Simulation summary

We ran CHGNet 0.3.0 (machine-learned potential) on wurtzite zinc monosulfide and found that its volume is 20.3 A^3/atom. In the lab, ZnS (P63mc) shows a volume of 19.81 Å³/atom (diffraction).

When Nb2Sn3S10 [C2/m] is calculated with rVV10, the volume is 23.1 A^3/atom.

When HfTi₄MoSi₄ [P4/m, tetragonal] is calculated with MACE-MPA-0 (machine-learned potential), the volume is 15.4 A^3/atom.

When gamma′-TiCo₃ is calculated with DFT (r2SCAN) (remark: doubtful), the volume is 11.5 A^3/atom. In experiments on it, the volume is 11.38 Å³/atom (diffraction).

We ran DFT (r2SCAN) on α-YPS and found that its volume is 11.9 A^3/atom. In experiments on Y2Si2O7 (P-1), the volume is 11.89 Å³/atom (diffraction).

We ran SevenNet-l3i5 (machine-learned potential) on In₆AlP₃As₄ [R3m, rhombohedral] (at 1 GPa) and found that its volume is 21.6 A^3/atom.

We ran r²SCAN+D3(BJ) on β-oxygen (O) (+2% biaxial strain in the (0001) plane) (remark: doubtful: two programs disagree under rVV10) and found that its volume is 18.9 A^3/atom.

We ran MACE-MPA-0 (machine-learned potential) on Pb₂CdSnTe₄ [R3m, rhombohedral] (at 2 GPa) and found that its volume is 31.5 A^3/atom.

We ran DFT (r2SCAN) on La₆Cu₂ZnAg₃ [I4mm, tetragonal] and found that its volume is 26.4 A^3/atom.

We ran MACE-MPA-0 (machine-learned potential) on Eu₂BiSb₂ [Immm, orthorhombic] (at 0.5 GPa) and found that its volume is 31.7 A^3/atom.

We ran SevenNet-0 (machine-learned potential) on BaSrLaBiO₆ [Cm, monoclinic] and found that its volume is 17.1 A^3/atom.

When ErAlH₆ [R3̄m, rhombohedral] is calculated with DFT (PBEsol), the volume is 8.0 A^3/atom.

We ran DFT (r2SCAN) on Cd₂LaPt [Cmcm, orthorhombic] and found that its volume is 23.3 A^3/atom.

When Ti₃NbCu₂ [P4/mmm, tetragonal] (-1.2% biaxial strain in the (100) plane) is calculated with DFT (PBEsol), the volume is 14.9 A^3/atom.

When Y₂PtAuGa₄Al₈ [I4/mmm, tetragonal] is calculated with DFT (r2SCAN), the volume is 18.4 A^3/atom.

We ran PET-OMAD-S+D3(BJ) (machine-learned potential) on In7P2As4Sb [R3m] (at 4 GPa) and found that its volume is 25.8 A^3/atom.

We ran DFT (r2SCAN) on CaCu₄P₂ [P4₂/mnm, tetragonal] and found that its volume is 14.2 A^3/atom.

We ran rev-vdW-DF2 on CdI2-type SiS2 [P-3m1] and found that its volume is 18.2 A^3/atom. Experimentally, SiS2 (I-42d) has a volume of 21.34 Å³/atom (diffraction).

We ran r²SCAN+rVV10 on Mo₂CrNbN₄ [P3̄m1, trigonal] and found that its volume is 9.7 A^3/atom.

When LaAg₂SbO₂Se₂ [P4mm, tetragonal] is calculated with vdW-DF2, the volume is 22.0 A^3/atom.

When Zr2ScFe2Cu [I4mm] (+2.4% biaxial strain in the (110) plane) is calculated with DFT (r2SCAN), the volume is 16.6 A^3/atom.

When rock-salt YSe [Fm-3m] (+0.8% uniaxial strain along [001]) is calculated with M06-SX, the volume is 23.9 A^3/atom. In experiments on unstrained YSe (Fm-3m), the volume is 23.19 Å³/atom (diffraction).

When GdCuAl₄Ge₂ [R3̄m, rhombohedral] is calculated with DFT (PBEsol), the volume is 18.6 A^3/atom.

We ran DFT (r2SCAN) on Pb₆STe₅ [C2/m, monoclinic] (+1% biaxial strain in the (010) plane) and found that its volume is 33.8 A^3/atom.